First-principles data

β-Y2Si2O7 (space group C2/m), (110) surface, 16.1 Å film by DFT (PBEsol) -> calculated band gap 4.27 eV
(010) SnGeTe2 surface (space group Cm), 6.4 Å film by HSE03 -> calculated band gap 0.47 eV
(11-20) AlGaNP surface (space group P3m1), 5.3 Å film by DFT (PBE) -> calculated band gap 1.08 eV
(010) NiPtGeSi surface (space group P21/m), 7.1 Å film by optB88-vdW -> calculated band gap 0.00 eV
(0001) hcp Fe surface (space group P63/mmc), 9.6 Å film by DFT (PBEsol) (remark: doubtful) -> calculated band gap 0.00 eV [observed: bulk Fe (Im-3m): band gap = 0 eV (a metal, no gap)]
In2SeS (space group Pmn21), (100) surface, 6.0 Å film by HSE06@PBE -> calculated band gap 1.28 eV
CuPt-ordered Ga2AsSb (space group R3m), (11-20) surface, 8.3 Å film by r2SCAN meta-GGA -> calculated band gap 1.01 eV [observed: bulk GaAs0.5Sb0.5 (alloy, F-43m): band gap = 0.81 eV]
Li2Ge2TaNbO10 (space group P21/m) by DFT (PBEsol) -> calculated band gap 3.57 eV
Zn3Cd2S4Se (space group R3m) by HSE06 hybrid DFT -> calculated band gap 2.42 eV
(010) HfTiCrN3 surface (space group Imm2), 6.5 Å film by HSE03 (remark: doubtful) -> calculated band gap 0.00 eV
CuRhF8 (space group Imm2) by HSE06 hybrid DFT -> calculated band gap 1.72 eV
BiSbSeTe2 (space group Pm), nanosheet, 1 layer by HSE06@PBE -> calculated band gap 1.34 eV
gamma-GaSe (space group R3m) by HSE06@PBE -> calculated band gap 1.36 eV [observed: band gap = 2.1 eV (Photoluminescence)]
(110) B2 AuMg surface, 20.8 Å film by DFT-LDA -> calculated band gap 0.00 eV
Al5PAs4 (space group Imm2) by PBE0@PBE -> calculated band gap 2.70 eV
(100) TiHfSi2 surface (space group Pmn21), 5.5 Å film by DFT (PBE) -> calculated band gap 0.00 eV
(001) CsI3 surface (space group Pnma), 15.7 Å film by HSE06@PBE -> calculated band gap 2.77 eV [observed: bulk CsI3 (Pnma): band gap = 1.79 eV (single crystal)]
Pb3MgI8 (space group P2/m) by PBE+D3 -> calculated band gap 2.41 eV
(11-20) Al4InP5 surface (space group R3m), 7.8 Å film by DFT (PBE) -> calculated band gap 1.37 eV
MgSiO3, film, in (001) orientation,, about 7 Å thick, with Se for the outermost O by DFT (PBE) -> calculated band gap 1.03 eV
(0001) Sn2Hf surface (space group P6222), 7.6 Å film by DFT (PBE) -> calculated band gap 0.00 eV
ThSiO4 (space group I41/amd), (110) surface, 5.0 Å film by r²SCAN+SOC -> calculated band gap 4.35 eV
MoSeTe (space group P3m1) by HSE06@PBE -> calculated band gap 0.62 eV
ScGeBiTe4 (space group R3m), nanosheet, 1 layer by HSE06 hybrid DFT -> calculated band gap 1.26 eV
Sn2Co, film, in (101) orientation,, about 8 Å thick, with Bi for the outermost Sn by DFT-LDA -> calculated band gap 0.00 eV
(100) ZrHfO4 surface (space group Pmmn), 7.1 Å film by BLYP -> calculated band gap 3.49 eV
Nb3SrBa2O9 (space group P-3m1) by r2SCAN meta-GGA -> calculated band gap 0.00 eV
(100) Bi2O2Se surface (space group I4/mmm), 3.9 Å film by PBE0 -> calculated band gap 2.98 eV
ZnNa6Se4 (space group P63mc) by DFT-LDA -> calculated band gap 1.52 eV [observed: band gap = 3.0 eV (powder, diffuse reflectance)]
α-quartz GeO2 (space group P3121), (0001) surface, 9.5 Å film by r²SCAN+SOC -> calculated band gap 3.97 eV [observed: bulk GeO2 (hexagonal, quartz type, P3121): band gap = 6.6 eV]
(001) cubic Na3PS4 surface, 10.4 Å film by DFT (PBEsol) -> calculated band gap 2.49 eV [observed: bulk Na3PS4 (P-421c): band gap = 4.05 eV (powder, UV-vis diffuse reflectance)]
Sb4S3Te3 (space group Cm), nanosheet, 3 layers by revPBE+D3 (remark: doubtful: the gap is so narrow that the bands may be crossed or inverted) -> calculated band gap 0.07 eV